Simulation summary

HfSe$_{7}$Sn$_{4}$Te$_{3}$ (P3m1, trigonal) by r²SCAN+rVV10 => E$_{form}$ -0.5 eV per atom
zinc tin oxide (ZnSn$_{3}$O$_{4}$) (I4mm, tetragonal) by r²SCAN+D3(BJ) => E$_{form}$ -1.3 eV per atom
hafnium(IV) nitride (C2/m, monoclinic) by DFT (r2SCAN) => E$_{form}$ -2.0 eV per atom
Co-In-Sn compound Co$_{9}$InSn$_{2}$ (P4/mmm, tetragonal) by PET-OMat-S (machine-learned potential) => E$_{form}$ 0.2 eV per atom
lutetium thallium carbide (Lu$_{3}$TlC) (Pm$\bar{3}$m, cubic) by PET-OMat-S (machine-learned potential) => E$_{form}$ -0.6 eV per atom
hafnium carbide (Hf$_{2}$C) (Pnma, orthorhombic) by DFT (r2SCAN) => E$_{form}$ -0.8 eV per atom
HfTi2Mo2N5 (R3m) by DFT (PBEsol) => E$_{form}$ -1.3 eV per atom
AsC$_{2}$Mn$_{4}$Si (P$\bar{6}$m2, hexagonal) by DFT (LDA) (remark: not the ground state; doubtful) => E$_{form}$ -0.1 eV per atom
zinc-blende Si$_{0.5}$Sn$_{0.5}$ by DFT (LDA) => E$_{form}$ 0.1 eV per atom
Pb$_{3}$SeTe$_{2}$ (Immm, orthorhombic) by DFT (PBEsol) => E$_{form}$ -0.4 eV per atom
Cd-Pt-Au compound CdPtAu$_{6}$ (I4/mmm, tetragonal) by DFT (r2SCAN) => E$_{form}$ -0.1 eV per atom
Cu$_{2}$MgSe$_{4}$Si (I$\bar{4}$2m, tetragonal) by DFT (r2SCAN) => E$_{form}$ -0.6 eV per atom
wurtzite zinc sulfide by DFT (LDA) => E$_{form}$ -1.0 eV per atom [experimental value: ZnS (β, F-43m): formation enthalpy = -203 kJ/mol]
C$_{5}$MoSi$_{2}$Ta$_{2}$ (P3m1, trigonal), P3m1-type order, 36% pairs of dissimilar atoms by DFT (LDA) (remark: doubtful: it includes the strain energy of another functional's geometry) => E$_{form}$ 0.2 eV per atom
ordered InAs$_{0.25}$Sb$_{0.75}$ (I$\bar{4}$2m, tetragonal) by hybrid DFT (HSE06) => E$_{form}$ -0.3 eV per atom
titanium nitride (I4/mmm, tetragonal) by MACE-MPA-0 (machine-learned potential) => E$_{form}$ -1.8 eV per atom [experimental value: TiN (Fm-3m): formation enthalpy = -338.1 kJ/mol (298 K)]
BiPSeSr$_{4}$ (I4mm, tetragonal) by vdW-DF-cx => E$_{form}$ -1.2 eV per atom
VCr2GaB4 (Pmmm) by DFT (r2SCAN) => E$_{form}$ -0.4 eV per atom
scandium titanium lead nitride (ScTiPbN) (P$\bar{3}$m1, trigonal) by DFT (LDA) (remark: doubtful: it includes the strain energy of another functional's geometry) => E$_{form}$ -1.3 eV per atom
titanium indium oxide (Ti$_{4}$InO$_{3}$) (P6$_{3}$/mmc, hexagonal) by AM05 (remark: doubtful: it includes the strain energy of another functional's geometry) => E$_{form}$ -1.9 eV per atom
CrGa (Fd-3m) by r²SCAN+rVV10 => E$_{form}$ 0.1 eV per atom
Hf-Pt-Sn compound Hf$_{6}$PtSn (P3, trigonal) by PET-MAD-S 1.6 (machine-learned potential) => E$_{form}$ -0.4 eV per atom
Ca3ScPt4 (P4/mmm) by mBEEF (remark: doubtful: it includes the strain energy of another functional's geometry) => E$_{form}$ -1.0 eV per atom
In2AlP2As (Cm) by r²SCAN-L => E$_{form}$ -0.4 eV per atom
arsenic trioxide (R3m, rhombohedral) by rVV10 (remark: doubtful: it relaxed to a cell whose proportions differ from the given one's by over 8%) => E$_{form}$ -1.2 eV per atom [experimental value: As2O3 (claudetite (monoclinic), P21/c): formation enthalpy = -654.8 kJ/mol]
Ca-Zn-Cu-Al compound Ca$_{4}$ZnCu$_{5}$Al$_{2}$ (Amm2, orthorhombic) by hybrid DFT (HSE06) (remark: doubtful: it includes the strain energy of another functional's geometry) => E$_{form}$ -0.2 eV per atom
Ag$_{2}$AuNi$_{3}$Pd$_{3}$Sn$_{6}$ (R3, rhombohedral) by PET-OMat-S (machine-learned potential) => E$_{form}$ -0.3 eV per atom
barium lanthanum sulfide (BaLa$_{5}$S$_{8}$) (I$\bar{4}$, tetragonal) by DFT (LDA) (remark: doubtful: it includes the strain energy of another functional's geometry) => E$_{form}$ -2.3 eV per atom
stannite-type copper cobalt tin sulfide by DFT (PBEsol) (remark: not the ground state) => E$_{form}$ -0.3 eV per atom
Ti3MoCo2Si2Ge (Ima2) by DFT (r2SCAN) => E$_{form}$ -0.7 eV per atom
ordered AlP$_{0.625}$As$_{0.375}$ (Pm, monoclinic) by DFT (LDA) (remark: doubtful: it includes the strain energy of another functional's geometry) => E$_{form}$ -0.5 eV per atom
barium aluminum tantalate (Fm$\bar{3}$m, cubic) by DFT (PBEsol) => E$_{form}$ -3.2 eV per atom